Simulation summary

| crystal | symmetry | case | observed | method | volume [Å³/atom] |
|---|---|---|---|---|---|
| PtHgF6 | R-3, no. 148 | - | - | LDA+U | 12.8 |
| InGa3AlP5 | R3m, no. 160 | - | - | r²SCAN+D3(BJ)+SOC | 21.1 |
| L10 NiFe | - | - | volume 11.49 Å³/atom (diffraction) | MS1 | 11.0 |
| Cu4Si2Te5S | Cm, no. 8 | - | - | r²SCAN | 24.4 |
| ordered In0.5Ga0.5N | R-3m, no. 166 | at 3 GPa | - | r²SCAN | 10.9 |
| Ba2MgInAu4Zn4 | C2/m, no. 12 | - | - | HISS | 23.2 |
| Ti2Ir | I4/mcm | - | - | r²SCAN+SOC | 16.9 |
| YAsSe4 | P-1, no. 2 | at 0.5 GPa | - | r²SCAN+D3(BJ) | 26.9 |
| w-aluminium nitride | - | -0.5% uniaxial strain along [0001] | unstrained AlN (P63mc): volume 10.43 Å³/atom (diffraction) | PBEsol+D3(BJ) | 10.3 |
| ordered Mg0.5Cd0.5Te | P-4m2, no. 115 | -1.2% biaxial strain in the (001) plane | - | HSE | 34.2 |
| AlNi | R-3m, no. 166 | - | AlNi (Pm-3m): volume 11.96 Å³/atom (diffraction) | optB86b-vdW | 12.4 |
| HfSi2GeO8 | Cmm2, no. 35 | at 3 GPa | - | r²SCAN-L | 9.3 |
| TaIrRhZn | I-4m2 | +1.5% uniaxial strain along [001] | - | LAK | 15.3 |
| Mg3Co4Si4 | I-43m | - | - | GGA-PBEsol | 14.5 |
| SrCa5O6 | C2/m, no. 12 | -1.5% biaxial strain in the (001) plane | - | N12 | 13.7 |
| CaCdZn2S4 | Amm2 | +1.5% uniaxial strain along [100] | - | PET-MAD-S 1.6 (machine-learned potential) | 23.6 |